DFT results

RbLiBeF4 (P63) by r2SCAN meta-GGA => average volume per atom 14.3 Å3/atom
TaBO4 (Pmn21) by r2SCAN meta-GGA => average volume per atom 12.8 Å3/atom; vs measured: TaBO4 (I41/amd): volume = 8.82 Å³/atom (diffraction)